Computed values

Measurements on LiBr (Fm-3m) at ambient pressure find a band gap of 7.6 eV. We ran hybrid DFT (HSE06) on B1 lithium bromide (at 10 gigapascals) and found that its theoretical band gap is 6.9 eV.
We ran DFT-PBE on RhCuAl$_4$ in I422 (+2% [001] uniaxial strain) (remark: doubtful: the k-mesh, or the interpolation on it, may be too coarse) and found that its density of states within about 0.2 eV of the Fermi level is 0.385 states/eV per atom.
We ran PBE+U on Cu$_3$Mn$_2$SbO$_6$ in C2/m and found that its energy of formation is -1.5 eV/atom.
We ran DFT-PBEsol on Mg$_{14}$CuMnO$_{16}$ in P4/mmm (ε$_{biax}$ = -1.6% in the (001) plane) and found that its theoretical band gap is 0.0 eV.
As measured, SiC (cubic, beta, F-43m) has a formation enthalpy of -0.338 eV/atom (298.15 K). We ran DFT-PBE on SiC in P-6m2 and found that its energy of formation is 1.0 eV/atom.
We ran DFT (r2SCAN) on Ge5Si in Imm2 (-0.75% biaxial strain in the (001) plane) and found that its lowest optical phonon at the zone centre (negative if imaginary) is 84.92 cm⁻¹.
We ran vdW-DF2 on Sr2TiGeO6 in I4/m (on the lattice of Sr2TiPbO6) (remark: doubtful) and found that its hole mass (harmonic mean over directions) is 1.270 m_e.
We ran DFT (r2SCAN) on RuCo3NiSi10 in Cm (+1% uniaxial strain along [010]) and found that its lattice constant a is 12.60 Å, its lattice constant b is 3.805 Å, its lattice constant c is 9.341 Å, its density is 5.226 g/cm³, its mean distance to the nearest neighbour is 2.306 Å and its shortest distance from Ru to its first shell of neighbours is 2.409 Å.